At the r2SCAN+U+rVV10 level, the (111̄) surface plane of Cu₂VO₇P in Cc shows a γ_surf of 0.73 J m⁻².

At the r2SCAN meta-GGA level, the (100) surface plane of IrBiO₄ in P2₁/c shows a work function φ of 4.92 eV.

At the r2SCAN+rVV10 level, NiLaGe₂ in Cmcm shows a ρ of 7.45 g/cm³, a formation energy with respect to competing phases of -49 meV per atom, a cohesive energy per atom of 5.15 eV atom⁻¹ and a DOS at the Fermi level of 0.45 per eV per atom.

According to r2SCAN meta-GGA, Ti2CrB2 in P4/mbm has a bulk modulus of 209 GPa.

At the r2SCAN+rVV10 level, Rh₄BaAs₁₂ in Im3̄ shows a G-modulus of 72 GPa and a modulus of elasticity of 181 GPa.

According to r2SCAN+rVV10, GdTaO4 in P2/c has a ρ of 8.90 g/cm³, a formation energy with respect to competing phases of -67 meV per atom and a cohesive energy per atom of 7.54 eV atom⁻¹.

According to r2SCANh, Ta₁₂ScBi₃O₃₆ in Cm has an enthalpy of formation of -2.89 eV atom⁻¹.

According to r2SCAN, against HSE06's band edges, interstitial Ga in BaTi4O9 in Pmmn has a deepest defect transition level, from the nearer of the VBM and CBM of 0.63 eV.

At the r2SCAN meta-GGA level, KTi4S8 in R-3m shows a G-modulus of 18 GPa and a modulus of elasticity of 43 GPa.

At the r2SCAN+rVV10 level, calcium thiosilicate in Pnma shows a bulk modulus of 48 GPa.

According to r2SCAN meta-GGA, the (310) surface plane of Be₁₂Mo in I4/mmm has a γ_surf of 2.54 J m⁻².

At the r2SCAN meta-GGA level, the (102) surface of In2BiAs in I-42d (remark: on (102), next to As and In) shows a r²SCAN co-adsorption energy of adjacent H₂ fragments of 0.16 eV.

According to r2SCAN meta-GGA, a neutral vacancy on the indium sublattice in Sn₂In₂CuAgS₈ in Imm2 has a change in net spin moment caused by a single vacancy of 1 Bohr magnetons.

According to r2SCAN meta-GGA, SrBaSiS₄ in P2₁/m has a bulk modulus of 36 GPa.

According to r2SCAN meta-GGA, the (211) surface plane of FeTa₄Si in P4/mcc (remark: on (211), O next to Ta, H to Fe and Ta) has a r²SCAN co-adsorption energy of adjacent H₂O fragments of -2.89 eV.

According to r2SCAN meta-GGA, a neutral Ga vacancy in CaPtGa2 in Cmcm has a change in net spin moment caused by a single vacancy of 0.00 Bohr magnetons.

At the r2SCAN meta-GGA level, orthorhombic MgSiN2 in Pna21 shows a ρ of 3.16 g/cm³, a formation energy with respect to competing phases of -216 meV per atom and a cohesive energy per atom of 5.36 eV atom⁻¹. In experiments on it, the density is 3.12 g/cm³ (X-ray density, X-ray powder diffraction).

According to r2SCAN+D4, Ti₂Sc₂O₇ in C2/m has a bulk modulus of 147 GPa.

At the HSE06 hybrid DFT level, ZrGeO4 in I41/a shows a calculated minimum direct energy gap of 5.93 eV.

According to r2SCAN meta-GGA, Fe₁₁Si₅ in I4/mmm has a volume per atom of 10.6 Å3/atom.

At the r2SCAN0 level, Ba₇Sr₈SbO₃₂ in P1 shows a calculated band-gap energy of 3.80 eV.

According to r2SCAN+rVV10, bismuth oxytelluride in I4/mmm has a ρ of 9.58 g/cm³, a formation energy with respect to competing phases of -32 meV per atom and a cohesive energy per atom of 3.68 eV atom⁻¹.

At the r2SCAN meta-GGA level, Hg3CdSe4 in Pmn21 shows a net magnetic moment μ of 0.00 μ_B/atom.

At the r2SCAN meta-GGA level, the (100) surface plane of β-PtZr shows a work function φ of 4.55 eV.

At the DFT (PBEsol) level, dititanium nitride in Cmcm shows an enthalpy of formation of -1.29 eV atom⁻¹. When Ti2N (P42/mnm) is measured, the formation enthalpy is -397.4 kJ/mol (handbook value quoted as experimental).

At the r2SCAN meta-GGA level, Cu2GaAlSe2S2 in C2 (remark: no self-trapped carrier was found) shows an EST (hole) of 0.00 eV.

According to r2SCAN+rVV10, the (110) surface plane of HgK₂GeTe₄ in I4̄2m has a γ_surf of 0.32 J m⁻².

At the r2SCAN+rVV10 level, HfAsS in Immm shows an enthalpy of formation of -1.38 eV atom⁻¹.

At the RPBE level, the (201) surface plane of GdCe₂Si₂ in P4/mbm shows a ΔE_O (RPBE) of -3.064 eV.

At the the study of adsorption in HSE06 (starting from r2SCAN's structures) level, the (101̄4) surface plane of ordered Hf₀.₅Ti₀.₅C in R3̄m shows a ΔE_H* (HSE06) of -0.74 eV, a ΔE_S* (HSE06) of -1.31 eV and an E_ads(H) − E_ads(S) (HSE06) of 0.57 eV.

At the r2SCAN meta-GGA level, Ga₂Zn₃Ge₃N₈ in P4̄ shows a bulk modulus of 190 GPa.

At the the study of adsorption in HSE06 (starting from r2SCAN's structures) level, the (121) surface plane of MoYO₃ in Pnma shows a H₂O adsorption energy (HSE06) of -1.32 eV, a NH₃ adsorption energy (HSE06) of -1.49 eV and an E_ads(H₂O) − E_ads(NH₃) (HSE06) of 0.17 eV.